DFT results

InGaO3 (space group R-3), under an applied pressure of 16 GPa / HSE06@PBE / calculated minimum vertical band gap 4.112 eV [measured: InGaO3 (β-Ga2O3 type, C2/m) at ambient pressure: band gap = 3.3 eV (approximate)]
tantala (Ta2O5) (space group Cm), ε = +4.5% along [001], all other strain components zero / DFT-PBEsol / average electron effective mass 2.25 m_e
SnGe2SeTe2 (space group P3m1), +0.75% biaxial strain in the (0001) plane / HSE06@PBE / calculated energy gap 0.49 eV
Ba2TiSnO6 (space group P4/mmm) / DFT-PBE / E_f -2.66 eV per atom
YScGaN3 (space group P3m1) / rSCAN / calculated energy gap 1.23 eV
rutile HfO2 (space group P42/mnm) / HSE06@PBE / calculated minimum vertical band gap 5.822 eV [measured: HfO2 (phase not stated): smallest direct gap = 5.9 eV]
HfMoTiO6 (space group P3m1) / WC / maximum local spin moment 1.315 μB
rhombohedral perovskite BiAlO3, +1.2% [0001] uniaxial strain / vdW-DF2 / calculated minimum vertical band gap 3.177 eV
ordered CuCl0.5Br0.5 (space group Amm2) / GFN1-xTB (tight binding) (remark: doubtful: it relaxed to a cell whose proportions differ from the given one's by over 8%) / VRH shear modulus G 9.34 GPa / Young's modulus (Voigt–Reuss–Hill average) 26.78 GPa / Poisson's ratio (Voigt–Reuss–Hill average) 0.433 / speed of sound (longitudinal, polycrystalline) 3.854 km/s / vt (polycrystal) 1.326 km/s
ordered In0.75Ga0.25Te0.5Se0.5 (space group P3m1), under biaxial strain of +1.6% in the (0001) plane / PBE+D3(BJ) (remark: doubtful: the gap is so narrow that the bands may be crossed or inverted) / calculated energy gap 0.13 eV
body-centered tetragonal indium / PBEsol+SOC / mean atomic volume 25.5 Å³ per atom [measured: volume = 26.14 Å³/atom (diffraction)]
CdAlS2Cl (space group P2/m) / DFT (LDA) / mh* (harmonic average over directions) 0.777 m_e / VRH shear modulus G 21.44 GPa / Young's modulus (Voigt–Reuss–Hill average) 56.48 GPa / Poisson's ratio (Voigt–Reuss–Hill average) 0.317 / speed of sound (longitudinal, polycrystalline) 4.665 km/s
ZrNb2N3 (space group Immm), under biaxial strain of +2% in the (001) plane / DFT-PBEsol / calculated energy gap 0.00 eV
Janus SnSSe / PBE+D3(BJ) / elastic stiffness constant C33 31.68 GPa / elastic stiffness constant C44 10.86 GPa
BaAlSiH (space group P3m1) / HSE06@PBE / calculated minimum vertical band gap 1.540 eV
Cs2MnTe2 (space group Ibam) / WC / maximum local spin moment 4.128 μB
BiSbS3, 2D sheet / DFT (LDA) (remark: doubtful) / valence band maximum below the vacuum level 6.02 eV
CaNi2P2 (space group I4/mmm), +3.6% [001] uniaxial strain / DFT-PBEsol / mean atomic volume 14.0 Å³ per atom
VSnS2Se2 (space group P3m1) / PBE+D3(BJ) / magnetization M 0.17 μ_B/atom
La2Ni4Ge3P (space group P4mm) / DFT-PBE / maximum local spin moment 0.000 μB
ordered Zr0.5Ti0.5Si0.5Ge0.5 (space group Pmmm) / PW91 (remark: doubtful: it includes the strain energy of another functional's geometry) / E_f -0.48 eV per atom
GaI3O9 (space group P63), under biaxial strain of +2.4% in the (0001) plane / CHGNet 0.3.0 (machine-learned potential) / mean atomic volume 15.4 Å³ per atom [measured: unstrained GaI3O9 (P63): volume = 14.56 Å³/atom (290 K, diffraction)]
YGe3 (space group Cmcm), under biaxial strain of -3% in the (001) plane / DFT-PBEsol / mean atomic volume 19.3 Å³ per atom
ordered Zr0.5Ti0.5N (space group P4/mmm), under biaxial strain of +2.4% in the (001) plane / PW91 / calculated energy gap 0.00 eV